ordered MgGe0.5Sn0.5N2 (Pc), under biaxial strain of +2% in the (001) plane, other dimensions fixed by r2SCAN meta-GGA => computed min. direct gap 1.870 eV
spinel tin nitride by DFT-LDA => computed min. direct gap 0.496 eV; vs experimental value: band gap = 1.55 eV (γ, spinel)
Sb4SeTe5 (Cm), at 3 GPa by HSEsol (remark: doubtful: the gap is so narrow that the bands may be crossed or inverted) => computed min. direct gap 0.147 eV
Ge2Bi3SbTe8, sheet, +1.5% biaxial strain in its plane by HSE06@PBE => computed min. direct gap 1.359 eV
SnSSe (P63mc) by DFT-LDA => computed min. direct gap 0.740 eV
ordered Mg0.75Zn0.25S0.25Se0.75 (R3m) by PBEsol0 => computed min. direct gap 3.733 eV
ordered W0.75Mo0.25S1.5Te0.5 (Pm), +1.5% (001) biaxial strain by r²SCAN+D3(BJ) => computed min. direct gap 1.410 eV
ferroelectric sodium nitrite, -3.6% (100) biaxial strain by GW (G0W0 from PBE) => computed min. direct gap 6.824 eV; vs experimental value: unstrained NaNO2 (Imm2): optical gap = 3.14 eV (293 K)
Ag4AlVO6 (F222), constrained to the Na4AlVO6 lattice by DFT-LDA (remark: doubtful: the gap is so narrow that the bands may be crossed or inverted) => computed min. direct gap 0.142 eV
orthorhombic zinc germanium nitride (Pna21), under biaxial strain of +4.5% in the (001) plane, other dimensions fixed by PBE+D3+U => computed min. direct gap 1.621 eV; vs experimental value: unstrained ZnGeN2 (Pna21): band gap = 3.4 eV (direct)
InB2N2P (Cm) by HSEsol => computed min. direct gap 2.257 eV
ordered SnZr0.5Ti0.5O3 (Amm2), -1.5% (001) biaxial strain by DFT-LDA => computed min. direct gap 1.869 eV
wurtzite cadmium sulphide (P63mc), shear strain of +4.5% between the [11-20] and [0001] directions by PBE+D3(BJ) => computed min. direct gap 1.051 eV; vs experimental value: unstrained CdS (P63mc): band gap = 2.4 eV (bulk)
InAl2PAs2 (I-4m2) by HSE06@PBE => computed min. direct gap 1.989 eV
ordered Si0.5Ge0.5 (P3m1) by WC => computed min. direct gap 0.429 eV
ZrGe4SiN8 (R3m) by DFT-LDA => computed min. direct gap 1.857 eV
ordered MoS0.25Se1.75 (Pm), +3% (001) biaxial strain by DFT-LDA => computed min. direct gap 0.887 eV
SrHfS3 (P4mm) by HSE06@PBE => computed min. direct gap 2.243 eV
BiOI (bismuth oxide iodide), two-dimensional (2D) nanosheet by RPBE => computed min. direct gap 2.213 eV
CsKSnCl6 (F-43m), -2.4% uniaxial strain along [001] by RPBE => computed min. direct gap 2.624 eV
Al5BP6 (P3m1) by r2SCAN meta-GGA => computed min. direct gap 1.142 eV
Mg3ZnSn2O8 (R-3m) by PBE0@PBE => computed min. direct gap 3.879 eV
ordered Hf0.5Zr0.5O2 (I-4m2) by HSE06@PBE => computed min. direct gap 6.324 eV
AgBiO2 (C2/m), -1.2% uniaxial strain along [001] by DFT-LDA => computed min. direct gap 1.632 eV
wurtzite zinc sulphide (P63mc), +2.25% strain along the [0001] axis, no transverse cell relaxation by GW (G0W0 from PBEsol) => computed min. direct gap 3.205 eV; vs experimental value: unstrained ZnS (2H, P63mc): band gap = 3.91 eV (2 K, gap at Gamma)
SrHfO3 (Imma) by GLLB-SC => computed min. direct gap 7.228 eV; vs experimental value: SrHfO3 (Pnma): band gap = 6.1 eV (film, spectroscopic ellipsometry)
ordered Hf0.25Zr0.75O2 (Pmm2), +2.4% (100) biaxial strain by GGA-PBE => computed min. direct gap 4.181 eV
GeHf2O6 (C222), pressure: 1 GPa by HSE06@PBE => computed min. direct gap 6.235 eV
zinc-blende AlAs (F-43m) by RPBE => computed min. direct gap 1.770 eV; vs experimental value: smallest direct gap = 2.9 eV (zinc blende, photoresponse of surface barrier contact)
ordered Mg0.6Zn0.4O (R-3m) by GGA-PBE => computed min. direct gap 2.228 eV
ordered Sn0.125Si0.875C (P3m1), +3% axial strain in the [11-20] direction by HSE06@PBE => computed min. direct gap 3.262 eV
In2GaP3 (Imm2), +0.8% axial strain in the [010] direction by GGA-PBE => computed min. direct gap 0.897 eV